[Boltzmann equation in the hybrid HSE06+D3] tetradymite-type Sb2Te2Se, temperature: 300 (remark: k-mesh untested): mean lattice thermal conductivity at 300 K by the Boltzmann equation in HSE06 = 2.39 W/(m K), lattice thermal conductivity in its worst direction at 300 K by the Boltzmann equation in HSE06 = 0.72 W/(m K), ratio of the best direction's lattice thermal conductivity to the worst's at 300 K by the Boltzmann equation in HSE06 = 4.50
[perturbation theory (r2SCAN)] Be2GeSiP4 [I-4]: electronic permittivity, as AMSET was given it = 9.1
[DFT (r2SCAN)] Sn4Cu4Nd3 [No. 71]: ratio of the second-greatest to the greatest of the three principal plasma energies = 0.75, share of sunlight that a flat surface absorbs = 50 %, transmittance of daylight through a film 200 nm thick = 0.00 %, plasmonic quality −ε1/ε2 at 555 nm = 0.00, reflectance at 555 nm = 48 %, contrast of the reflectance between polarisations at 555 nm = 4 points
[DFT (r2SCAN)] Ga2ZnGeN4 [No. 31]: electronic permittivity by r2SCAN = 5.46
[G0W0@r2SCAN] Sc4ON3 [No. 65]: lifetime of electrons at 2 eV by G0W0 = 4.5 fs, inelastic mean free path of electrons at 2 eV by G0W0 = 2.55 nm, inelastic mean free path of electrons at 5 eV by G0W0 = 0.7 nm, lifetime of holes at 2 eV by G0W0 = 28.1 fs, inelastic mean free path of holes at 2 eV by G0W0 = 11.3 nm
[DFT (r2SCAN)] Cd2ScSbO6 [P21/c]: magnetic moment = 0.0 μB per atom
[PBEsol, with HSE06's band energies] chalcopyrite InLiSe2 [No. 122]: weighted electron mobility, the mobility times the density-of-states mass to the power 3/2 = 28 cm²/(V s), electron mobility along c = 200 cm²/(V s)
[strained cells' stresses (r2SCAN+rVV10)] SrBi2Se4 [R-3m]: longitudinal modulus, as AMSET was given it = 65 GPa
[DFT (r2SCAN)] Co4Mg9La11 [No. 65]: volume = 28 Å³ per atom
[r2SCAN+rVV10] In4PS3 [No. 139]: magnetic moment = 0.0 μB per atom
[DFT (r2SCAN)] Al3FeMn2 [No. 12], (101) facet: work function = 4.5 eV
[DFT (r2SCAN)] CdCu2SiTe2S2 [No. 5]: magnetic moment = 0.0 μB per atom
[DFT (r2SCAN)] Mg5Zn6 [Cmmm]: formation energy = -0.1 eV per atom
[r2SCAN+rVV10] orthorhombic perovskite HfCaS3: formation energy = -2.1 eV per atom
[a fit to the RPA's screening (on r2SCAN's bands)] Y2BaO4 [No. 62]: inverse range of the screening = 1.40 Å⁻¹
[DFT (r2SCAN)] CaSc2Te4 [P2/m]: density = 4.78 g/cm³, energy above competing phases = 14 meV/atom, cohesive energy = 4.31 eV/atom
[DFT-PBEsol] Na6OTe2 [No. 164], temperature: 300, grain: 20: lattice thermal conductivity along c at 300 K by the Boltzmann equation in PBEsol = 1.11 W/(m K)
[AMSET without the carriers' screening of phonons (r2SCAN's bands fitted to HSE06's, with spin-orbit coupling)] alpha-Zn2BaAs2: mobility of electrons at 600 K by AMSET = 47 cm²/(V s), peak power factor with electrons at 600 K by AMSET = 10.5 μW/(cm K²), Seebeck coefficient with 10¹⁹ electrons per cm³ at 600 K by AMSET = -296 μV/K, peak figure of merit with electrons at 600 K for an assumed lattice = 0.44, mobility of electrons at 600 K by AMSET along the second-best axis = 22 cm²/(V s), rate at which polar phonons scatter electrons in the pure crystal at 600 K = 105.0 per ps
[r2SCAN+rVV10] Nb3Cl7 [No. 64]: volume = 23 Å³ per atom; vs experiment: volume = 22.77 Å³/atom (diffraction)
[hybrid DFT (HSE06)] Bi2Pb3Se6 [No. 166]: theoretical band gap = 0.8 eV
[DFT (r2SCAN)] Cu5Ag [P4/mmm], (102) surface (remark: perhaps lowered by a distortion): surface energy = 1.5 J/m²
[r2SCAN with independent particles and HSE06's gap, where absorption reaches 1 per μm] BiLuSrBaO6 [No. 7], gap: HSE06, wavelength: 302, thickness: 500 (remark: by direct transitions alone, 0.23 eV above the indirect gap): photon energy at which absorption reaches 1 per μm = 3.66 eV
[r2SCAN+U] Mo3Gd2O12 [No. 15] (remark: without LO-TO splitting): highest zone-center phonon = 930 cm⁻¹
[r2SCAN, from the optical spectrum] Ta4SiC2 [No. 63]: plasma energy of the free electrons = 3.04 eV
[DFT (r2SCAN)] Sc2CaSe4 [No. 227]: density = 3.86 g/cm³, energy above competing phases = 88 meV/atom, cohesive energy = 4.88 eV/atom
[r2SCAN+U] V2CaO6 [No. 12]: volume = 14 Å³ per atom
[HSE06 with spin-orbit coupling where it matters, over all directions] LiSbF6 [No. 148]: electron effective mass = 1.04 electron masses
[Boltzmann transport with scattering in proportion to the density of states (r2SCAN's bands fitted to HSE06's, with spin-orbit coupling)] SiTeS [P21/c], temperature: 600, bands: hse06, doping: 19: Seebeck coefficient with 10¹⁹ electrons per cm³ at 600 K, with scattering in proportion to the density of states = -427 μV/K, Seebeck coefficient with 10¹⁹ holes per cm³ at 600 K, with scattering in proportion to the density of states = 526 μV/K
[r2SCAN with the gap of HSE06, with independent particles] chalcopyrite InCuTe2: film's extinction coefficient k at 193 nm = 2.17, film's refractive index n at 193 nm = 1.89, thickness for an optical density of 3 at 193 nm = 49 nm
[r2SCAN, quasi-harmonic to first order] Mg2Si2As3P [No. 5]: mean linear thermal expansion at 300 K by r2SCAN = 4.7 10⁻⁶/K, mean linear thermal expansion from 300 to 1000 K by r2SCAN = 5.6 10⁻⁶/K, mean Grüneisen parameter at 300 K by r2SCAN = 0.59, thermal pressure coefficient at 300 K by r2SCAN = 0.94 MPa/K
[isotropic Eliashberg theory in r2SCAN] YZrB4 [P6/mmm]: superconducting temperature by isotropic Eliashberg theory = 0.0 K
[DFT (r2SCAN)] Al3Pd3ZrY2 [No. 38]: formation energy = -0.9 eV per atom